DFT (PBE) run on cubic perovskite CsHgF3 (Pm-3m, No. 221) finished: volume per atom = 20.3 Å³ per atom [expt.: volume 19.09 Å³/atom (diffraction)]
PW91 run on ScBN2 (P3m1, No. 156) (remark: doubtful: it includes the strain energy of another functional's geometry) finished: enthalpy of formation = -0.73 eV atom⁻¹
RPBE+D3 run on In2O3 (R3m) finished: total-energy difference E − E_R-3c = 71.25 meV/atom
rigid-ion Morse (force field) run on diopside (CaMgSi2O6), +1% biaxial strain parallel to (001) finished: volume per atom = 11.5 Å³ per atom [expt.: unstrained CaMgSi2O6 (C2/c): volume 10.98 Å³/atom (diffraction)]
r2SCAN+rVV10 run on GeSSe (P3m1, No. 156), +1% [11-20] uniaxial strain finished: average DOS within approximately ±0.2 eV of the Fermi level = 0.160 states/eV per atom
DFT (PBE) run on Co2Pd (P-3m1), -1% biaxial strain in the (0001) plane finished: average DOS within approximately ±0.2 eV of the Fermi level = 0.804 states/eV per atom, ⟨v_F⟩ = 3.981 10⁵ m/s, spin polarization near the Fermi level = -57.07 %, largest local spin magnetic moment μ_spin = 1.788 Bohr magnetons
r2SCAN+D4 run on GaB2N2P (P3m1, No. 156) finished: average DOS within approximately ±0.2 eV of the Fermi level = 0.124 states/eV per atom
DFT (PBE) run on MgSc2O4 (I4/mmm, No. 139) finished: harmonic mean of the directional hole effective masses = 1.062 m_0